First-principles data

calcium zirconate (P3m1) (+1% equibiaxial strain in (0001)) was studied in SevenNet-l3i5+D3(BJ) (machine-learned potential), where its volume equals 12.8 Å³/atom. Experiment gives unstrained CaZrO3 (Pm-3m) a volume of 12.99 Å³/atom (diffraction).
rutile hafnium oxide (+2.4% equibiaxial strain in (001)) was studied in DFT-PBE, where its volume equals 13.1 Å³/atom. In the lab, unstrained HfO2 (P21/c) shows a volume of 11.53 Å³/atom (diffraction).
Within SevenNet-l3i5 (machine-learned potential), Sb (Pm-3m) is found to have a volume of 30.0 Å³/atom. In the lab, Sb (Pm-3m) shows a volume of 31.55 Å³/atom (diffraction).
α-lithium aluminate (R-3m) (+0.75% equibiaxial strain in (0001)) was studied in DFT-PBEsol, where its volume equals 8.2 Å³/atom. In experiments on unstrained LiAlO2 (P41212), the volume is 10.43 Å³/atom (345 K, diffraction).
B4 magnesium oxide (+3% equibiaxial strain in (11-20)) was studied in vdW-DF, where its volume equals 13.1 Å³/atom. In the lab, unstrained MgO (Fm-3m) shows a volume of 9.34 Å³/atom (300 K, diffraction).
kyanite (Al<sub>2</sub>SiO<sub>5</sub>) (P-1) was studied in rigid-ion Morse (force field), where its volume equals 9.1 Å³/atom. Measurements on it find a volume of 9.17 Å³/atom (298 K, diffraction).
GeBi<sub>2</sub>Se<sub>2</sub>Te<sub>2</sub> (I-4m2) was studied in PET-MAD-S 1.6 (machine-learned potential), where its volume equals 31.3 Å³/atom.
Within DFT-PBE, L10 PdMn (P4/mmm) (remark: not the ground state) is found to have a volume of 15.2 Å³/atom. Measurements on it find a volume of 14.84 Å³/atom (diffraction).
ordered NaMg<sub>0.5</sub>Cd<sub>0.5</sub> (P6<sub>3</sub>/mmc) (+1.5% axial strain in the [1-100] direction) was studied in DFT (LDA), where its volume equals 25.9 Å³/atom.
MnOF (Pnma) (-1% equibiaxial strain in (100)) was studied in rev-vdW-DF2, where its volume equals 11.2 Å³/atom.
Sc<sub>2</sub>TaNbO<sub>8</sub> (P2) (+2.4% axial strain in the [100] direction) was studied in DFT-PBEsol, where its volume equals 11.6 Å³/atom.
Within PET-OMAD-S (machine-learned potential), ordered Cd<sub>0.5</sub>Zn<sub>0.5</sub>Te (R3m) is found to have a volume of 31.1 Å³/atom.